Computed values

TM run on BIn3N2P2 (P3m1, No. 156), under an applied pressure of 3 GPa finished: volume per atom = 16.4 Å3/atom
DFT-PBEsol run on AgCd2AlSe4 (Amm2) (remark: doubtful: it relaxed to a cell whose proportions differ from the given one's by over 8%) finished: volume per atom = 26.5 Å3/atom
r2SCAN+D3(BJ) run on C4H4O2 (P21, No. 4), under an applied pressure of 1 GPa finished: volume per atom = 9.1 Å3/atom; vs experimental value: C4H4O2 (P21) at ambient pressure: volume 10.67 Å³/atom (226 K, diffraction)
r2SCAN+SOC run on Nb10Si7 (P-31m, No. 162) finished: volume per atom = 16.0 Å3/atom
SevenNet-0 (machine-learned potential) run on Pd2Si (I4/mmm, No. 139) (remark: doubtful: it relaxed to a cell whose proportions differ from the given one's by over 8%) finished: volume per atom = 14.4 Å3/atom; vs experimental value: Pd2Si (P-62m): volume 13.94 Å³/atom (diffraction)
DFT-HSE06 run on Zn2SnGeP4 (C2), I-4 order finished: volume per atom = 21.4 Å3/atom
DFT-r2SCAN run on MoW6 (C2/m, No. 12) finished: volume per atom = 15.9 Å3/atom
optB88-vdW run on CaLaNi2Si4 (Amm2, No. 38) finished: volume per atom = 17.7 Å3/atom